Computed values

Cu2HgSnS3Te (Cm), +3.6% shear strain between [001] and [010]
functional: GGA-PBEsol
remark: doubtful: the average over energy may be far from the value at the Fermi level itself, and can even change the other way
D(E) averaged from about 0.2 eV below to about 0.2 eV above EF: 0.068 states/eV per atom

intermetallic Y2Pt2In (P4/mbm, No. 127)
functional: GGA-PBEsol
remark: doubtful
D(E) averaged from about 0.2 eV below to about 0.2 eV above EF: 0.528 states/eV per atom

TaBAsO (P4/nmm), on the lattice of VBAsO
functional: vdW-DF-cx
D(E) averaged from about 0.2 eV below to about 0.2 eV above EF: 0.671 states/eV per atom

intermetallic Pd7Ag (Fm-3m, No. 225)
functional: GGA-PBEsol
D(E) averaged from about 0.2 eV below to about 0.2 eV above EF: 1.660 states/eV per atom
shear modulus (VRH average): 54.92 GPa
VRH Young's modulus: 150.4 GPa
elastic stiffness constant C11: 233.0 GPa
elastic stiffness constant C12: 170.5 GPa
elastic stiffness constant C44: 80.11 GPa

GaIn3N2Sb2 (Pm), -1.2% uniaxial strain along [001]
functional: HSE
remark: doubtful: the average over energy may be far from the value at the Fermi level itself, and can even change the other way
D(E) averaged from about 0.2 eV below to about 0.2 eV above EF: 0.220 states/eV per atom

Ir3In4 (R-3m)
functional: GGA-PBEsol
D(E) averaged from about 0.2 eV below to about 0.2 eV above EF: 0.478 states/eV per atom

intermetallic EuMg5 (F-43m, No. 216)
functional: GGA-PBEsol
remark: doubtful
D(E) averaged from about 0.2 eV below to about 0.2 eV above EF: 0.963 states/eV per atom

intermetallic FePt2Ni (P4/mmm, No. 123), shear strain of +4.5% between the [110] and [001] directions
functional: r²SCAN
D(E) averaged from about 0.2 eV below to about 0.2 eV above EF: 0.569 states/eV per atom
⟨vF⟩: 4.421 10⁵ m/s
spin polarisation in the vicinity of the Fermi level: -52.44 %
largest atomic spin magnetic moment: 3.493 μB
energy relative to the unstrained structure: 10.74 meV per atom
shear stress τ: 5.641 GPa

intermetallic Ta3NbRu3Co (Amm2, No. 38)
functional: vdW-DF-cx
D(E) averaged from about 0.2 eV below to about 0.2 eV above EF: 0.889 states/eV per atom

TaPt2S4Te2 (C2/m, No. 12)
functional: TASK
remark: doubtful: a missing or small moment may come from starting with too little spin, or none
D(E) averaged from about 0.2 eV below to about 0.2 eV above EF: 0.508 states/eV per atom

MgLa2TaO6 (R-3)
functional: LAK
remark: doubtful: a missing or small moment may come from starting with too little spin, or none
D(E) averaged from about 0.2 eV below to about 0.2 eV above EF: 0.405 states/eV per atom

lutetium scandium silicide LuScSi (I4/mmm, No. 139), (001) biaxial strain, ε = -3%
functional: r²SCAN
D(E) averaged from about 0.2 eV below to about 0.2 eV above EF: 1.046 states/eV per atom
mean in-plane normal stress in the tension-positive convention: -5.536 GPa

Nb3Co3GeSi2 (P-6, No. 174)
functional: GGA-PBEsol
D(E) averaged from about 0.2 eV below to about 0.2 eV above EF: 0.844 states/eV per atom
spin polarisation in the vicinity of the Fermi level: -10.84 %
largest atomic spin magnetic moment: 0.258 μB

intermetallic TaCo2 (Fd-3m, No. 227)
functional: WC
D(E) averaged from about 0.2 eV below to about 0.2 eV above EF: 1.407 states/eV per atom
spin polarisation in the vicinity of the Fermi level: -15.08 %
largest atomic spin magnetic moment: 0.290 μB

CaCuAsF (P4/nmm, No. 129), ε_[100] = +0.5%, uniaxial
functional: r2SCAN+D3(BJ)
D(E) averaged from about 0.2 eV below to about 0.2 eV above EF: 0.394 states/eV per atom
energy relative to the unstrained structure: 0.219 meV per atom
uniaxial tensile stress (negative in compression): 0.284 GPa

Mg2Pt5P2 (P4/mmm)
functional: r2SCAN+rVV10
D(E) averaged from about 0.2 eV below to about 0.2 eV above EF: 0.193 states/eV per atom

intermetallic RuNi3Al4 (P4/mmm, No. 123)
functional: r2SCAN+rVV10
D(E) averaged from about 0.2 eV below to about 0.2 eV above EF: 0.353 states/eV per atom

intermetallic InAg2Sn4 (C2/m, No. 12)
functional: rev-vdW-DF2
D(E) averaged from about 0.2 eV below to about 0.2 eV above EF: 0.497 states/eV per atom

intermetallic ZrRhPdCu (Pmmm, No. 47)
functional: HSE
D(E) averaged from about 0.2 eV below to about 0.2 eV above EF: 0.148 states/eV per atom

SbS3 (Cmcm, No. 63)
functional: r²SCAN
D(E) averaged from about 0.2 eV below to about 0.2 eV above EF: 0.523 states/eV per atom

T′-lanthanum copper oxide (I4/mmm, No. 139)
functional: LDA+U
remark: doubtful: the average over energy may be far from the value at the Fermi level itself, and can even change the other way
D(E) averaged from about 0.2 eV below to about 0.2 eV above EF: 0.316 states/eV per atom

indium calcium germanide In2CaGe (Fm-3m, No. 225)
functional: SCAN
D(E) averaged from about 0.2 eV below to about 0.2 eV above EF: 0.326 states/eV per atom
⟨vF⟩: 10.10 10⁵ m/s

indium gold antimonide InAu2Sb (P4/mmm, No. 123), ε_[100] = +1%, uniaxial
functional: HSEsol
D(E) averaged from about 0.2 eV below to about 0.2 eV above EF: 0.332 states/eV per atom
⟨vF⟩: 12.01 10⁵ m/s

titanium vanadium carbide Ti2V2C3 (R3m, No. 160)
functional: HSE
D(E) averaged from about 0.2 eV below to about 0.2 eV above EF: 0.161 states/eV per atom

Ir3Ge (Pm-3m), on the lattice of Ni3Ge
functional: HSE
D(E) averaged from about 0.2 eV below to about 0.2 eV above EF: 0.638 states/eV per atom
⟨vF⟩: 3.626 10⁵ m/s
shear modulus (VRH average): 278.8 GPa
VRH Young's modulus: 760.6 GPa
elastic stiffness constant C11: 1115 GPa
elastic stiffness constant C12: 841.1 GPa

SrMgAg2In2 (P-3m1), +0.5% biaxial strain in the (0001) plane
functional: BLYP
D(E) averaged from about 0.2 eV below to about 0.2 eV above EF: 0.431 states/eV per atom

molybdenum antimonide Mo3Sb (Pm-3n, No. 223), (001) biaxial strain, ε∥ = +3%, ε⊥ = 0
functional: MS-B86bl
D(E) averaged from about 0.2 eV below to about 0.2 eV above EF: 0.734 states/eV per atom

Y2WMoSn2C (Cm)
functional: r²SCAN
D(E) averaged from about 0.2 eV below to about 0.2 eV above EF: 0.344 states/eV per atom

bcc Sn (Im-3m)
functional: MS2
D(E) averaged from about 0.2 eV below to about 0.2 eV above EF: 0.555 states/eV per atom
⟨vF⟩: 15.50 10⁵ m/s

thulium manganese germanide TmMn2Ge2 (I4/mmm, No. 139), (110) biaxial strain, ε∥ = +3%, ε⊥ = 0
functional: rMS-RPBEl
D(E) averaged from about 0.2 eV below to about 0.2 eV above EF: 1.339 states/eV per atom
spin polarisation in the vicinity of the Fermi level: -77.34 %
largest atomic spin magnetic moment: 2.495 μB
experiment: unstrained TmMn2Ge2 (I4/mmm): ordered moment 6.63 μB (polycrystal, for Tm, 2 K, neutron powder diffraction)

intermetallic Zr3Ir2Cu (Cmmm, No. 65)
functional: optB88-vdW
D(E) averaged from about 0.2 eV below to about 0.2 eV above EF: 0.672 states/eV per atom

Ti2ZrSe4Te2 (P-3m1, No. 164)
functional: LDA
D(E) averaged from about 0.2 eV below to about 0.2 eV above EF: 0.331 states/eV per atom